First-principles data

fcc Li by PET-OMAD-S (machine-learned potential) => volume per atom 20.2 Å^3/atom; vs observed: volume 21.35 Å³/atom (diffraction)
NaZnP (F-43m) by GGA-PBEsol (remark: without LO-TO splitting) => highest optical phonon frequency at Γ 296 cm^-1
cubic Laves phase LaAl2 by PET-OMAD-S (machine-learned potential) => longitudinal wave speed cL in a polycrystal 4.575 km/s, transverse elastic wave velocity in the polycrystal 2.525 km/s, θD from elastic constants 301.1 K; vs observed: Debye temperature 374 K (cubic Laves)
zinc-blende CdTe (F-43m) by LDA => calculated bandgap 0.63 eV; vs observed: band gap 1.45 eV (298 K)
CrB-type NiB, -0.8% isotropic strain within the (100) plane by GGA-PBEsol => volume per atom 7.8 Å^3/atom; vs observed: unstrained NiB (Cmcm): volume 8.02 Å³/atom (diffraction)
BN (Fmm2), +1.5% biaxial strain in the (010) plane by LDA => energy difference ΔE with respect to the unstrained lattice 12.95 meV atom⁻¹, mean biaxial stress (tension positive) 15.87 GPa
rock-salt CaSe (Fm-3m), uniaxially strained by +2.25% along [001] by GGA-PBEsol => hole eff. mass (directional harmonic avg.) 0.381 m0, Voigt–Reuss–Hill shear modulus 33.52 GPa, modulus of elasticity (Hill average) 81.76 GPa, energy difference ΔE with respect to the unstrained lattice 4.011 meV atom⁻¹, uniaxial stress σ (positive in tension) 2.217 GPa
AlWCO (P3m1) by r²SCAN => bulk resistivity × MFP, basal plane 12.46 10⁻¹⁶ Ω m², ρλ product along [001] 27.65 10⁻¹⁶ Ω m²
wurtzite SiGe, +3.6% isotropic strain within the (0001) plane by SevenNet-l3i5 (machine-learned potential) => volume per atom 23.1 Å^3/atom
TiNb2Ru3 (P4/mmm) by MACE-MPA-0 (machine-learned potential) => bulk modulus B0 213 GPa
wurtzite GaN (P63mc), -2% biaxial strain in the (0001) plane by GGA-PBEsol => θD from elastic constants 616.9 K; vs observed: unstrained GaN (P63mc): Debye temperature 600 K (298 K)
MgZn2Se2Te (P3m1), at the lattice parameters of CdZn2Se2Te by mBJ => hole eff. mass (directional harmonic avg.) 0.387 m0
KRuF6 (R-3m) by HSE06@PBE => calculated bandgap 3.55 eV
NbRuGe2 (I-4m2) by GGA-PBEsol => formation energy from the elements -0.14 eV atom⁻¹
NaN3 (R-3m), uniaxially strained by +2% along [11-20] by HSE06@PBE (remark: doubtful: the cells may differ in a second way, such as a distortion that only some of them made, so their differences needn't come from the stated change) => calculated lowest direct bandgap 5.753 eV
half-Heusler LiZnP by TPSS => calculated lowest direct bandgap 1.822 eV
MgZnO2 (R3m), +1.5% uniaxial strain along [11-20] by PET-OMat-S (machine-learned potential) => energy difference ΔE with respect to the unstrained lattice 1.086 meV atom⁻¹, uniaxial stress σ (positive in tension) 1.891 GPa
Ca3NSb (Pm-3m), -1.6% uniaxial strain along [001] by PET-OMAD-S (machine-learned potential) => energy difference ΔE with respect to the unstrained lattice 2.295 meV atom⁻¹, uniaxial stress σ (positive in tension) -2.106 GPa
Ti2CGe MAX phase by GGA-PBEsol => unit-cell parameter a 3.053 Å, length of lattice vector c 12.88 Å, crystal density 5.760 g cm⁻³, nearest-neighbor distance averaged over all atoms 2.258 Å; vs observed: a = 3.078, c = 12.934 Å (298 K), density 5.68 g/cm³ (theoretical density from lattice parameters)
BaSi (Cmcm), at the lattice parameters of SrSi by GGA-PBEsol => mean magnitude of the group velocity on the Fermi surface 2.950 10⁵ m/s, direction-averaged Drude plasma frequency 1.794 eV, ρ × λ (directional average) 75.46 10⁻¹⁶ Ω m²
TiF2 (Fm-3m) by WC => largest single-site spin moment (m_max) 1.760 μB
2H-ZnS, biaxially strained by +2.25% in the (0001) plane, cell otherwise fixed by Stillinger-Weber (force field) (remark: without LO-TO splitting) => highest optical phonon frequency at Γ 455 cm^-1; vs observed: unstrained ZnS (F-43m): highest zone-centre phonon 278 cm⁻¹ (at 16 K, by Raman scattering)
AuAg2Sn (P-3m1) by GGA-PBEsol => volume per atom 18.8 Å^3/atom
antifluorite Li2S, at 3 GPa by GW (G₀W₀@PBE) => calculated bandgap 4.94 eV
InAlN2 (R-3m) by GGA-PBEsol => unit-cell parameter a 3.074 Å, length of lattice vector c 15.25 Å, crystal density 6.778 g cm⁻³, nearest-neighbor distance averaged over all atoms 2.139 Å, shortest center-to-vertex distance in the N coordination polyhedron 2.091 Å, maximum distance from N to its first-shell neighbors 2.283 Å
zircon-type YAsO4 (I4_1/amd) by GGA-PBE => volume per atom 13.5 Å^3/atom; vs observed: volume 12.40 Å³/atom (diffraction)
H-phase Ti2AlC, at the lattice parameters of Ti2GaC by PW91 => electronic density of states near the Fermi level (within about 0.2 eV) 0.340 states/eV per atom
GaAlSb2 (R3m) by GGA-PBEsol => formation energy from the elements -0.11 eV atom⁻¹
YP6 (Pm-3m) by PET-OMat-S (machine-learned potential) => formation energy from the elements 0.84 eV atom⁻¹
zinc-blende AlSb, +1.5% isotropic strain within the (001) plane by GW (G₀W₀@LDA) => calculated bandgap 1.36 eV; vs observed: unstrained AlSb (zincblende, F-43m): band gap 1.65 eV
rock-salt LiF by GGA-PBEsol => unit-cell parameter a 4.003 Å, crystal density 2.686 g cm⁻³, nearest-neighbor distance averaged over all atoms 2.002 Å, average distance from Li to its 6 nearest neighbors 2.002 Å; vs observed: a = 4.01 Å, density 2.64 g/cm³ (NaCl type)
Cs3LiF4 (Pm-3m) by GGA-PBE (remark: doubtful) => hole eff. mass (directional harmonic avg.) 1.817 m0